Simulation summary

According to PBE, a sheet of MoTe2 has an E$_{vac}$ − E$_{CBM}$ of 3.80 eV. At the SevenNet-0 (machine-learned potential) level, CO$_2$ (P6$_3$22) shows an average volume per atom of 9.1 Å3/atom. As measured, CO2 (Pa-3) has a volume of 14.82 Å³/atom (150 K, diffraction). At the GFN1-xTB (tight binding) level, ordered W$_{0.5}$Mo$_{0.5}$S$_2$ (Pm) (biaxial ε$_∥$ = +0.75%, (001) plane) shows a direction-averaged hole mass m$_h$ (harmonic mean) of 0.741 m₀, a strain-induced change in total energy of 1.283 meV atom⁻¹ and a direction-averaged in-plane stress σ$_{ip}$ (positive for tension) of 1.575 GPa. At the PET-OMat-S (machine-learned potential) level, ordered Ta$_5$Ge$_{1.5}$Si$_{1.5}$ (Fmm2) shows an incompressibility of 202 GPa. At the PET-MAD-S 1.6 (machine-learned potential) level, HfTiCN (P3m1) shows a heat of formation of -1.36 eV atom⁻¹. At the revTPSS level, GeO$_8$Si$_2$Zr (P3m1) shows a direction-averaged hole mass m$_h$ (harmonic mean) of 2.032 m₀. At the PBE level, ordered In$_{0.6}$Ga$_{0.4}$P$_{0.2}$Sb$_{0.8}$ (R3m) shows an average volume per atom of 31.8 Å3/atom. At the PBE level, Al$_9$Fe$_4$La$_{16}$ (Amm2) shows a magnetic moment per atom of 0.00 μB/atom. According to PBE, cubic BaZrO3 (Pm-3m) (-2.25% biaxial strain in the (001) plane) has a density ρ of 6.240 g cm⁻³, a ⟨d$_{NN}$⟩ of 2.257 Å, a shortest bond length from Zr to its first coordination sphere of 2.070 Å, a longest Zr–X distance (X = first-shell neighbor) of 2.146 Å and a strain component in the direction normal to (001) of 1.323 %. When unstrained BaZrO3 (cubic, Pm-3m) is measured, the density is 6.26 g/cm³ (theoretical (X-ray) density). At the PBEsol level, LuNbO$_4$ (P$\bar{4}$m2) shows a direction-averaged hole mass m$_h$ (harmonic mean) of 1.348 m₀. At the GW (G0W0 from PBEsol) level, FeNbSb half-Heusler (uniaxially strained by +3% along [001]) shows a computed bandgap of 0.29 eV. Measurements on unstrained FeNbSb (F-43m) find a band gap of 0.41 eV (room-temperature FTIR reflectance). At the r2SCAN level, AsCa$_2$F (P$\bar{3}$m1) shows an average volume per atom of 23.8 Å3/atom. According to r2SCAN, ordered Ge$_{1.5}$Si$_{1.5}$N$_4$ (Imm2) has a relative permittivity ε$_r$ (electronic contribution, averaged over directions) of 5.487 and an orientationally averaged refractive index in the long-wavelength limit of 2.342. According to LDA, Ga$_2$GeTe$_4$ (R$\bar{3}$m) has a heat of formation of -0.15 eV atom⁻¹. According to PW91, F$_6$VZr (I4/mmm) has a magnetic moment per atom of 0.00 μB/atom. According to rev-vdW-DF2, S$_3$SeVW (P3m1) (using the NbWS$_3$Se cell parameters) has a ⟨d$_{NN}$⟩ of 2.429 Å and an average of the 6 shortest interatomic distances from the V site of 2.389 Å. At the PBEsol level, rhombohedral Bi shows an average volume per atom of 34.4 Å3/atom. As measured, it has a volume of 35.07 Å³/atom (78 K, diffraction). At the r2SCAN level, SrSeS (Cc) shows a VRH shear modulus G of 18.75 GPa and a VRH-averaged elastic modulus E of 48.71 GPa. According to PET-MAD-S 1.6 (machine-learned potential), a 2D sheet of PtSe$_2$ (biaxially strained in plane by +3%) has a lowest optical-branch frequency at the BZ center (negative for an imaginary mode) of 159.8 1/cm. At the AM05 level, HfMoN$_4$W$_2$ (P$\bar{3}$m1) (biaxial ε$_∥$ = +1.5%, (10$\bar{1}$0) plane) shows an electronic density of states near the Fermi level (within about 0.2 eV) of 0.361 states/eV per atom. At the PBEsol level, 10H-SZn shows an average volume per atom of 19.2 Å3/atom. Experimentally, it has a volume of 19.76 Å³/atom (10-layer polytype, diffraction). According to rev-vdW-DF2, SnMgS2 (P4mm) (at 2 GPa) has a cell parameter a of 4.862 Å, a lattice constant c of 3.853 Å, a density ρ of 3.777 g cm⁻³, a ⟨d$_{NN}$⟩ of 2.540 Å, a shortest bond length from Mg to its first coordination sphere of 2.459 Å and a longest Mg–X distance (X = first-shell neighbor) of 2.459 Å. According to PBE+U, Eu$_2$LuNi$_2$P$_3$ (Cmcm) has a maximum spin magnetic moment on a single atom of 6.700 Bohr magnetons. At the WC level, O$_6$RuSr$_2$Ta (P4/mmm) shows a magnetic moment per atom of 0.10 μB/atom. According to PET-OMat-S (machine-learned potential), AgGdPt$_2$Zn$_2$ (Imm2) has a lowest optical-branch frequency at the BZ center (negative for an imaginary mode) of 70.92 1/cm. According to PBE+D3(BJ), Se$_4$SnV (P3m1) has a computed bandgap of 0.00 eV. According to PET-OMat-S (machine-learned potential), Al$_2$NP (R3m) has a lowest optical-branch frequency at the BZ center (negative for an imaginary mode) of 157.6 1/cm. At the PW91 level, BaAl2SnO6 (P4/mmm) shows an electronic density of states near the Fermi level (within about 0.2 eV) of 0.303 states/eV per atom. At the PET-MAD-S 1.6 (machine-learned potential) level, O$_4$TiW (I$\bar{4}$m2) (biaxial ε$_∥$ = +1%, (001) plane) shows an average volume per atom of 11.3 Å3/atom. At the LDA level, HgLiP (F$\bar{4}$3m) (biaxial ε$_∥$ = +2%, (111) plane) shows an average volume per atom of 18.6 Å3/atom. According to WC, In2GaAlO6 (Cm) has a computed minimum vertical band gap of 1.788 eV. At the LDA level, NiCu (C2/m) (+1.2% uniaxial strain along [010]) shows an average band velocity magnitude at E$_F$ of 2.369 10⁵ m/s, a strain-induced change in total energy of 0.898 meV atom⁻¹ and an applied uniaxial stress (σ > 0 for tension) of 2.434 GPa.